Zr4Ni3P8 (P-4m2) was studied in SevenNet-l3i5 (machine-learned potential), where its V/N equals 15 Å³/atom. Within r2SCAN meta-GGA, Ga2AlN3 (gallium aluminum nitride) (P6_3mc) is found to have a V/N of 11 Å³/atom. MgMn2S4 (magnesium manganese sulfide) (Fd-3m) was studied in DFT-LDA, where its V/N equals 17 Å³/atom. Bi2Se (bismuth selenide) (P-3m1) was studied in GFN1-xTB (tight binding) (remark: doubtful: it relaxed to a cell whose proportions differ from the given one's by over 8%), where its V/N equals 28 Å³/atom. As measured, unstrained PbCl2 (Pnma) has a volume of 25.91 Å³/atom (diffraction). Within DFT (PBE), cotunnite (lead dichloride) (Pnma) (+2.25% (010) biaxial strain) is found to have a V/N of 29 Å³/atom. Within PBE+D3(BJ), W2MoReTe8 (Pm) (-0.8% biaxial strain in the (001) plane) is found to have a V/N of 24 Å³/atom. Within PBE+D3(BJ), intermetallic KBi2 (Fd-3m) (+3.6% (001) biaxial strain) (remark: doubtful: the k-mesh, or the interpolation on it, may be too coarse) is found to have a V/N of 36 Å³/atom. Within PET-OMat-S+D3(BJ) (machine-learned potential), CdZnP2S6 (C2) (+1% (001) biaxial strain) is found to have a V/N of 21 Å³/atom. Experimentally, NaNO2 (Imm2) has a volume of 13.00 Å³/atom (30 K, diffraction). NaNO2 (Imm2) was studied in DFT-LDA, where its V/N equals 12 Å³/atom. Within DFT (PBE), BaSrHfTiO6 (Cm) is found to have a V/N of 14 Å³/atom. Within r²SCAN+rVV10, WMoS4 (P-6m2) (at 4.5 GPa) is found to have a V/N of 17 Å³/atom. Within PET-OMAD-S (machine-learned potential), PbTiO2Te (I4mm) is found to have a V/N of 17 Å³/atom. Cd3MgSe4 (Cmmm) was studied in PET-OMat-S (machine-learned potential), where its V/N equals 23 Å³/atom. PtNiSi2 (platinum nickel silicide) (Pmn2_1) (+2.4% [100] uniaxial strain) was studied in DFT (PBEsol), where its V/N equals 14 Å³/atom. Within SevenNet-0 (machine-learned potential), Ga2AlN2Sb (P3m1) is found to have a V/N of 16 Å³/atom. When unstrained NiMn (Pm-3m) is measured, the volume is 13.23 Å³/atom (diffraction). Within DFT-LDA, B2 NiMn (Pm-3m) (+2% biaxial strain in the (001) plane) is found to have a V/N of 11 Å³/atom. Within MACE-MPA-0 (machine-learned potential), NaFeSn2O6 (C2/c) (-1.6% biaxial strain in the (001) plane) (remark: not the ground state) is found to have a V/N of 14 Å³/atom. K3Cu3As2 (potassium copper arsenide) (R-3m) (+3% (0001) biaxial strain) was studied in SevenNet-0 (machine-learned potential), where its V/N equals 26 Å³/atom. ordered GaTe0.5Se0.5 (P-6m2) (-2.4% [11-20] uniaxial strain) was studied in PBE+D3(BJ), where its V/N equals 27 Å³/atom. As measured, Sn (I41/amd) has a volume of 27.06 Å³/atom (298 K, diffraction). simple cubic tin was studied in DFT (PBEsol), where its V/N equals 28 Å³/atom. ordered Ge0.5Si0.5O2 (Pmn2_1) was studied in rigid-ion Morse (force field), where its V/N equals 9 Å³/atom. Within DFT-LDA, ordered InAs0.5Sb0.5 (P-4m2) is found to have a V/N of 31 Å³/atom. Experiment gives RbCl (Fm-3m) a volume of 35.63 Å³/atom (diffraction). Within DFT-LDA, B1 rubidium chloride is found to have a V/N of 32 Å³/atom. As measured, unstrained MoN (P63mc) has a volume of 10.01 Å³/atom (diffraction). δ-MoN (P63mc) (-1% uniaxial strain along [0001]) was studied in r2SCAN meta-GGA, where its V/N equals 10 Å³/atom.